Simulation summary

When monoclinic Ba3Ga2Sn4 [C2/m] is calculated with r2SCAN meta-GGA, the ωp is 2.93 eV, the √⟨v_F²⟩ is 4.67 ×10⁵ m/s, the ρ0 × λ is 28.1 ×10⁻¹⁶ Ω m², the lowest plasma frequency ωp is 2.56 eV, the Drude plasma energy (maximum over directions) is 3.14 eV and the ρλ along the most favorable axis is 24.9 ×10⁻¹⁶ Ω m².
When orthorhombic Y3Al2Sn2 [Immm] is calculated with r2SCAN meta-GGA, the ωp is 3.11 eV, the √⟨v_F²⟩ is 3.94 ×10⁵ m/s, the ρ0 × λ is 21.3 ×10⁻¹⁶ Ω m², the lowest plasma frequency ωp is 2.66 eV, the Drude plasma energy (maximum over directions) is 3.77 eV and the ρλ along the most favorable axis is 15.0 ×10⁻¹⁶ Ω m².
When tetragonal ScNi2RuC [P4/mmm] is calculated with r2SCAN meta-GGA, the ωp is 3.69 eV, the √⟨v_F²⟩ is 3.74 ×10⁵ m/s, the ρ0 × λ is 14.0 ×10⁻¹⁶ Ω m², the lowest plasma frequency ωp is 3.04 eV, the Drude plasma energy (maximum over directions) is 4.73 eV and the ρλ along the most favorable axis is 8.43 ×10⁻¹⁶ Ω m².
We ran r2SCAN meta-GGA on orthorhombic Bi2MgO5 [Cmcm] and found that its ωp is 2.95 eV, its √⟨v_F²⟩ is 4.30 ×10⁵ m/s, its ρ0 × λ is 25.6 ×10⁻¹⁶ Ω m², its lowest plasma frequency ωp is 0.79 eV, its Drude plasma energy (maximum over directions) is 4.48 eV and its ρλ along the most favorable axis is 12.1 ×10⁻¹⁶ Ω m².
When Sc3Ru2PdIn3 [P-62m] is calculated with r2SCAN meta-GGA, the ωp is 3.30 eV, the √⟨v_F²⟩ is 3.00 ×10⁵ m/s, the ρ0 × λ is 15.7 ×10⁻¹⁶ Ω m², the lowest plasma frequency ωp is 2.93 eV, the Drude plasma energy (maximum over directions) is 3.93 eV and the ρλ along the most favorable axis is 12.2 ×10⁻¹⁶ Ω m².
When monoclinic PdAu2Sn2Sb2 [C2/m] is calculated with r2SCAN meta-GGA, the ωp is 5.81 eV, the √⟨v_F²⟩ is 8.46 ×10⁵ m/s, the ρ0 × λ is 13.1 ×10⁻¹⁶ Ω m², the lowest plasma frequency ωp is 4.66 eV, the Drude plasma energy (maximum over directions) is 6.39 eV and the ρλ along the most favorable axis is 11.1 ×10⁻¹⁶ Ω m².
When rhombohedral La2MgAlO6 [R-3] is calculated with r2SCAN meta-GGA, the ωp is 1.67 eV, the √⟨v_F²⟩ is 1.82 ×10⁵ m/s, the ρ0 × λ is 34.6 ×10⁻¹⁶ Ω m², the lowest plasma frequency ωp is 1.33 eV, the Drude plasma energy (maximum over directions) is 2.19 eV and the ρλ along the most favorable axis is 21.1 ×10⁻¹⁶ Ω m².
We ran r2SCAN meta-GGA on tetragonal SrZn6Ga2 [P4/mmm] and found that its ωp is 6.40 eV, its √⟨v_F²⟩ is 10.5 ×10⁵ m/s, its ρ0 × λ is 13.2 ×10⁻¹⁶ Ω m², its lowest plasma frequency ωp is 6.24 eV, its Drude plasma energy (maximum over directions) is 6.72 eV and its ρλ along the most favorable axis is 12.5 ×10⁻¹⁶ Ω m².
We ran r2SCAN meta-GGA on rhombohedral Y8P3Se4S [R-3m] and found that its ωp is 3.84 eV, its √⟨v_F²⟩ is 6.33 ×10⁵ m/s, its ρ0 × λ is 22.6 ×10⁻¹⁶ Ω m², its lowest plasma frequency ωp is 3.23 eV, its Drude plasma energy (maximum over directions) is 4.11 eV and its ρλ along the most favorable axis is 20.0 ×10⁻¹⁶ Ω m².
We ran r2SCAN meta-GGA on cubic MgVRhIr [F-43m] and found that its ωp is 2.40 eV, its √⟨v_F²⟩ is 1.87 ×10⁵ m/s, its ρ0 × λ is 18.0 ×10⁻¹⁶ Ω m² and its current spin polarization is 99 %.
We ran r2SCAN meta-GGA on rhombohedral CaPd2Al [R-3m] and found that its ωp is 6.59 eV, its √⟨v_F²⟩ is 9.06 ×10⁵ m/s, its ρ0 × λ is 10.5 ×10⁻¹⁶ Ω m², its lowest plasma frequency ωp is 5.00 eV, its Drude plasma energy (maximum over directions) is 7.25 eV and its ρλ along the most favorable axis is 8.80 ×10⁻¹⁶ Ω m².
We ran r2SCAN meta-GGA on orthorhombic BaMgAg [Pnma] and found that its ωp is 3.12 eV, its √⟨v_F²⟩ is 3.84 ×10⁵ m/s, its ρ0 × λ is 21.9 ×10⁻¹⁶ Ω m², its lowest plasma frequency ωp is 2.40 eV, its Drude plasma energy (maximum over directions) is 3.86 eV and its ρλ along the most favorable axis is 14.7 ×10⁻¹⁶ Ω m².
We ran r2SCAN meta-GGA on orthorhombic WCoRh2 [Amm2] and found that its ωp is 3.01 eV, its √⟨v_F²⟩ is 3.22 ×10⁵ m/s, its ρ0 × λ is 19.3 ×10⁻¹⁶ Ω m², its lowest plasma frequency ωp is 2.55 eV, its Drude plasma energy (maximum over directions) is 3.50 eV and its ρλ along the most favorable axis is 12.9 ×10⁻¹⁶ Ω m².
When tetragonal Ba2Pd4Ga3Sn [P-4m2] is calculated with r2SCAN meta-GGA, the ωp is 4.25 eV, the √⟨v_F²⟩ is 5.43 ×10⁵ m/s, the ρ0 × λ is 15.7 ×10⁻¹⁶ Ω m², the lowest plasma frequency ωp is 2.69 eV, the Drude plasma energy (maximum over directions) is 4.85 eV and the ρλ along the most favorable axis is 12.0 ×10⁻¹⁶ Ω m².
When orthorhombic Y2RhIrSi4 [Amm2] is calculated with r2SCAN meta-GGA, the ωp is 5.05 eV, the √⟨v_F²⟩ is 6.59 ×10⁵ m/s, the ρ0 × λ is 13.5 ×10⁻¹⁶ Ω m², the lowest plasma frequency ωp is 2.73 eV, the Drude plasma energy (maximum over directions) is 6.24 eV and the ρλ along the most favorable axis is 8.98 ×10⁻¹⁶ Ω m².
When orthorhombic TiMoRe [Cmcm] is calculated with r2SCAN meta-GGA, the ωp is 5.73 eV, the √⟨v_F²⟩ is 6.78 ×10⁵ m/s, the ρ0 × λ is 10.5 ×10⁻¹⁶ Ω m², the lowest plasma frequency ωp is 4.31 eV, the Drude plasma energy (maximum over directions) is 6.63 eV and the ρλ along the most favorable axis is 7.84 ×10⁻¹⁶ Ω m².
We ran r2SCAN meta-GGA on orthorhombic La5YGa6 [Cmmm] and found that its ωp is 3.30 eV, its √⟨v_F²⟩ is 5.00 ×10⁵ m/s, its ρ0 × λ is 26.5 ×10⁻¹⁶ Ω m², its lowest plasma frequency ωp is 3.14 eV, its Drude plasma energy (maximum over directions) is 3.47 eV and its ρλ along the most favorable axis is 24.2 ×10⁻¹⁶ Ω m².
When tetragonal NbNi14Cu [P4/mmm] is calculated with r2SCAN meta-GGA, the ωp is 3.39 eV, the √⟨v_F²⟩ is 2.08 ×10⁵ m/s, the ρ0 × λ is 12.0 ×10⁻¹⁶ Ω m², the lowest plasma frequency ωp is 2.66 eV, the Drude plasma energy (maximum over directions) is 3.70 eV and the ρλ along the most favorable axis is 10.9 ×10⁻¹⁶ Ω m².
When monoclinic Pd7In3 [C2/m] is calculated with r2SCAN meta-GGA, the ωp is 4.45 eV, the √⟨v_F²⟩ is 6.52 ×10⁵ m/s, the ρ0 × λ is 17.7 ×10⁻¹⁶ Ω m², the lowest plasma frequency ωp is 3.76 eV, the Drude plasma energy (maximum over directions) is 5.31 eV and the ρλ along the most favorable axis is 14.1 ×10⁻¹⁶ Ω m².
When trigonal ScRh3Zn2 [P-3m1] is calculated with r2SCAN meta-GGA, the ωp is 5.43 eV, the √⟨v_F²⟩ is 6.01 ×10⁵ m/s, the ρ0 × λ is 10.3 ×10⁻¹⁶ Ω m², the lowest plasma frequency ωp is 5.14 eV, the Drude plasma energy (maximum over directions) is 5.58 eV and the ρλ along the most favorable axis is 9.96 ×10⁻¹⁶ Ω m².
We ran r2SCAN meta-GGA on La2ScPt3Si4 [P-4m2] and found that its ωp is 3.59 eV, its √⟨v_F²⟩ is 4.91 ×10⁵ m/s, its ρ0 × λ is 19.6 ×10⁻¹⁶ Ω m², its lowest plasma frequency ωp is 1.88 eV, its Drude plasma energy (maximum over directions) is 4.20 eV and its ρλ along the most favorable axis is 14.7 ×10⁻¹⁶ Ω m².
We ran r2SCAN+rVV10 on La2YZrAs4 [P2/m] and found that its ωp is 3.59 eV, its √⟨v_F²⟩ is 7.13 ×10⁵ m/s, its ρ0 × λ is 27.4 ×10⁻¹⁶ Ω m², its lowest plasma frequency ωp is 3.50 eV, its Drude plasma energy (maximum over directions) is 3.69 eV and its ρλ along the most favorable axis is 26.2 ×10⁻¹⁶ Ω m².
We ran r2SCAN+rVV10 on tetragonal La5SbTe4 [I4/mmm] and found that its ωp is 4.29 eV, its √⟨v_F²⟩ is 6.45 ×10⁵ m/s, its ρ0 × λ is 17.8 ×10⁻¹⁶ Ω m², its lowest plasma frequency ωp is 3.96 eV, its Drude plasma energy (maximum over directions) is 4.44 eV and its ρλ along the most favorable axis is 16.5 ×10⁻¹⁶ Ω m².
When hexagonal LaSc2Zn6 [P6/mmm] is calculated with r2SCAN meta-GGA, the ωp is 4.04 eV, the √⟨v_F²⟩ is 4.43 ×10⁵ m/s, the ρ0 × λ is 14.8 ×10⁻¹⁶ Ω m², the lowest plasma frequency ωp is 3.25 eV, the Drude plasma energy (maximum over directions) is 5.28 eV and the ρλ along the most favorable axis is 9.36 ×10⁻¹⁶ Ω m².
We ran r2SCAN meta-GGA on monoclinic IrSnP [P2_1/c] and found that its ωp is 3.10 eV, its √⟨v_F²⟩ is 4.92 ×10⁵ m/s, its ρ0 × λ is 28.1 ×10⁻¹⁶ Ω m², its lowest plasma frequency ωp is 2.43 eV, its Drude plasma energy (maximum over directions) is 3.66 eV and its ρλ along the most favorable axis is 20.1 ×10⁻¹⁶ Ω m².
We ran r2SCAN meta-GGA on tetragonal VFe6Co [P4/mmm] and found that its ωp is 4.55 eV, its √⟨v_F²⟩ is 5.02 ×10⁵ m/s, its ρ0 × λ is 12.7 ×10⁻¹⁶ Ω m², its lowest plasma frequency ωp is 4.40 eV, its Drude plasma energy (maximum over directions) is 4.62 eV and its ρλ along the most favorable axis is 12.2 ×10⁻¹⁶ Ω m².
We ran r2SCAN meta-GGA on Ca5Ag2Sn [I4/mcm] and found that its ωp is 1.97 eV, its √⟨v_F²⟩ is 3.22 ×10⁵ m/s, its ρ0 × λ is 44.0 ×10⁻¹⁶ Ω m², its lowest plasma frequency ωp is 1.89 eV, its Drude plasma energy (maximum over directions) is 2.14 eV and its ρλ along the most favorable axis is 41.5 ×10⁻¹⁶ Ω m².
We ran r2SCAN meta-GGA on hexagonal Ti4C3S [P6_3/mmc] and found that its ωp is 2.07 eV, its √⟨v_F²⟩ is 3.19 ×10⁵ m/s, its ρ0 × λ is 38.3 ×10⁻¹⁶ Ω m², its lowest plasma frequency ωp is 2.06 eV, its Drude plasma energy (maximum over directions) is 2.10 eV and its ρλ along the most favorable axis is 37.9 ×10⁻¹⁶ Ω m².
When bcc sodium is calculated with r2SCAN meta-GGA, the ωp is 6.11 eV, the √⟨v_F²⟩ is 10.9 ×10⁵ m/s and the ρ0 × λ is 14.3 ×10⁻¹⁶ Ω m². When it is measured, the plasma energy is 5.7 eV (by fitting optical data).
When La2Ni4AgAs3 [P-4m2] is calculated with r2SCAN meta-GGA, the ωp is 3.24 eV, the √⟨v_F²⟩ is 3.90 ×10⁵ m/s, the ρ0 × λ is 19.7 ×10⁻¹⁶ Ω m², the lowest plasma frequency ωp is 1.83 eV, the Drude plasma energy (maximum over directions) is 3.75 eV and the ρλ along the most favorable axis is 14.9 ×10⁻¹⁶ Ω m².
When monoclinic Sr2Ni2Sn2N [C2/m] is calculated with r2SCAN meta-GGA, the ωp is 3.54 eV, the √⟨v_F²⟩ is 4.78 ×10⁵ m/s, the ρ0 × λ is 19.7 ×10⁻¹⁶ Ω m², the lowest plasma frequency ωp is 2.12 eV, the Drude plasma energy (maximum over directions) is 4.10 eV and the ρλ along the most favorable axis is 15.1 ×10⁻¹⁶ Ω m².
We ran r2SCAN meta-GGA on La3Zr2TaN6 [C2/m] and found that its ωp is 4.86 eV, its √⟨v_F²⟩ is 6.50 ×10⁵ m/s, its ρ0 × λ is 14.4 ×10⁻¹⁶ Ω m², its lowest plasma frequency ωp is 4.62 eV, its Drude plasma energy (maximum over directions) is 5.02 eV and its ρλ along the most favorable axis is 13.6 ×10⁻¹⁶ Ω m².